YAuSi (space group P63mc) by PBEsol → density 8.72 g/cm^3, Fermi-level density of states 0.45 per eV per atom
CdZnGeO4 (space group I212121) by r2SCAN → magnetic moment per atom 0.00 μB per atom
V2Au6AlC (space group P2/m), no spin by r2SCAN → density 14.39 g/cm^3, E_coh per atom 4.37 eV per atom, Fermi-level density of states 0.45 per eV per atom
Cs2Sn2O3 (space group I-4m2) by r²SCAN+rVV10 → magnetic moment per atom 0.00 μB per atom
Pb2GaF7 (space group P-1) by r²SCAN, on the structure from r²SCAN → electronic contribution to the dielectric constant (r2SCAN) 2.88
rhombohedral LaAlO3 (space group R-3c) by DD-r²SCANH with spin-orbit coupling → calculated band gap Eg 6.24 eV; vs experiment: band gap = 5.6 eV (single crystal, optical measurement)
K2CdGeO4 (space group I-4) by an optimally tuned hybrid (PBE-based) → tuned short-range Fock exchange fraction α 27.8 %, mean-square spread of the Wannier orbital chosen for optimal tuning 1.04 Å²
Ti3Ta2Ag2C3 (space group R3m) by r2SCAN → density 9.21 g/cm^3, signed distance to the hull of all other phases (positive above) 20 meV per atom, E_coh per atom 6.50 eV per atom, Fermi-level density of states 0.49 per eV per atom
ZrIn3 (space group I4/mmm) by r²SCAN+rVV10 → magnetic moment per atom 0.00 μB per atom
ZnAl2Rh2O7(10-1) slab (space group P-1), another cut by r2SCAN → γ_surf 1.43 J m⁻²
Au2Sb (space group P-3m1) by r2SCAN → formation enthalpy 0.02 eV per atom
SrS2 (space group I4/mcm), H(i) defect by the study of a defect (r²SCAN, against HSE06's band edges) → energy of formation of the defect with the Fermi energy at the gap centre, in the growth limit that favours it 1.10 eV
Nd2RhGe6(113) slab (space group Amm2) by PET-MAD, on a structure that it relaxed and DFT didn't → MLIP adsorption energy E_ads of C at the MLIP-relaxed geometry 2.56 eV, MLIP adsorption energy of CH3 (MLIP-relaxed structure) 0.15 eV, adsorption energy difference E_ads(C) − E_ads(CH3) from MLIP relaxations 2.41 eV
RaBa3O4 (space group I-43m) by r2SCAN → static dielectric constant for point-charge screening 67.6
Ag3TeI (space group R3) by r²SCAN+rVV10 → volume per atom 26.2 Å³ per atom
HfP2 (space group Pnma), (111) surface by r2SCAN → γ_surf 1.28 J m⁻²
Pd deposited on Pd(100) at 385 K at a rate of 0.5 ML/s by PBE hop and exchange barriers with kinetic Monte Carlo → atoms embedded in the seed layer by exchange 0.0 %
AlGaAs2 with a thickness of 1 µm and a doping concentration of 1 × 10¹⁵ cm⁻³ by golden-rule ionisation rates on PBE orbitals with energies matched to HSE06 → threshold for impact ionisation by electrons 3.28 eV
SrPd(211) slab (space group Pm-3m) by r²SCAN+rVV10 → E_vac − EF 2.75 eV
InAs subjected to a strain of −1.5% by PBEsol → ΔE vs. binaries 0.0 meV per atom
YCl3(011) slab (space group Cmcm) by r²SCAN+D4 → γ_surf 0.21 J m⁻²
wurtzite AlP (space group P63mc) by r²SCAN+rVV10 → volume per atom 20.5 Å³ per atom
ZrTiAs (space group P4/nmm) by PBE → formation enthalpy -0.99 eV per atom
K2BeH4 (space group P21/m), H(i) defect by the study of a defect (r²SCAN+rVV10, against HSE06's band edges) → energy of formation of the defect with the Fermi energy at the gap centre, in the growth limit that favours it 1.43 eV